At the r2SCAN level, rhombohedral ordered In<sub>0.6</sub>Ga<sub>0.4</sub>N [R3m] shows a theoretical E<sub>gap</sub> of 0.34 eV.
At the HSE06 level, BaSrMgP2 [Cmc21] shows a theoretical E<sub>gap</sub> of 1.70 eV.
At the optB88-vdW level, monoclinic Ag2 Pt3 [C2/m] shows a theoretical E<sub>gap</sub> of 0.00 eV.
Measurements on GaN (F-43m) find a band gap of 3.3 eV (cubic). According to MS0, zinc-blende GaN [F-43m] has a theoretical E<sub>gap</sub> of 1.93 eV.
When unstrained Al4SiC4 (hexagonal, P63mc) is measured, the band gap is 2.4 eV (single crystal, UV-Vis-NIR transmittance). At the PBE0 level, alpha-Al<sub>4</sub>SiC<sub>4</sub> (+1% uniaxial strain parallel to [1-100]) shows a theoretical E<sub>gap</sub> of 2.58 eV.
In the lab, Al1 Cu1 (C2/m) shows a band gap of 0 eV (metallic, no gap). According to HSE06, monoclinic Al1 Cu1 [P2<sub>1</sub>/m] has a theoretical E<sub>gap</sub> of 0.00 eV.
At the HSE06 level, SrIr3B2 [P6/mmm] shows a theoretical E<sub>gap</sub> of 0.00 eV.
According to rSCAN, orthorhombic Al1 Rb1 S2 [Ama2] has a theoretical E<sub>gap</sub> of 3.56 eV.
At the SCAN level, tetragonal Ge1 Mg1 Rb2 Te4 [I-42m] shows a theoretical E<sub>gap</sub> of 1.13 eV.
At the HSE06 level, MoW3N4 [Amm2] shows a theoretical E<sub>gap</sub> of 0.00 eV.
According to HISS, BaZnIn3 [I-4m2] has a theoretical E<sub>gap</sub> of 0.00 eV.
According to HSE06, rhombohedral C5 Mo2 Si3 [R3m] (-1.5% uniaxial deformation along [0001], cell otherwise fixed) has a theoretical E<sub>gap</sub> of 0.00 eV.
At the HSE06 level, monoclinic Al1 Ga1 Hg1 Se2 [C2/m] shows a theoretical E<sub>gap</sub> of 1.84 eV.
In experiments on Nb1 Ru3 (phase not stated), the band gap is 0 eV (a metal, no gap). At the HSE06 level, tetragonal Nb1 Ru3 [I4/mmm] shows a theoretical E<sub>gap</sub> of 0.00 eV.
According to PBEsol, tetragonal Al1 B2 N3 [P-4m2] (under 1.5 GPa) has a theoretical E<sub>gap</sub> of 2.12 eV.
At the HISS level, monoclinic AlNbO<sub>4</sub> [C2/m] shows a theoretical E<sub>gap</sub> of 5.91 eV.
According to PBEsol, Ba2As [I4/mmm] has a theoretical E<sub>gap</sub> of 0.00 eV.
At the AM05 level, LiO8 [Cm] (+4.5% shear strain between [010] and [100]) shows a theoretical E<sub>gap</sub> of 0.00 eV.
According to HSE06, Mg3CdSSeTe2 [Cm] (at 1 GPa) has a theoretical E<sub>gap</sub> of 2.42 eV.
Experimentally, unstrained Hg1 K2 Se4 Sn1 (tetragonal) has a band gap of 2.01 eV. At the HSE06 level, tetragonal Hg1 K2 Se4 Sn1 [I-42m] (+3% (001) biaxial strain) shows a theoretical E<sub>gap</sub> of 2.45 eV.
At the MS1 level, Rb2BaCd2O4 [C2/m] (on the lattice of Cs2BaCd2O4) shows a theoretical E<sub>gap</sub> of 1.73 eV.
At the HISS level, tetragonal Al1 Fe1 Mn2 [P4/mmm] (constrained to the Mn<sub>2</sub>FeGa lattice) (remark: doubtful: it relaxed to a cell whose proportions differ from the given one's by over 8%) shows a theoretical E<sub>gap</sub> of 0.00 eV.
According to BLYP+D3, rhombohedral ordered Mg<sub>0.4</sub>Hg<sub>0.4</sub>Zn<sub>0.2</sub>Se [R3m] has a theoretical E<sub>gap</sub> of 0.49 eV.
At the HSE06 level, rhombohedral ordered Hg<sub>0.25</sub>Zn<sub>0.75</sub>Se [R3m] shows a theoretical E<sub>gap</sub> of 1.16 eV.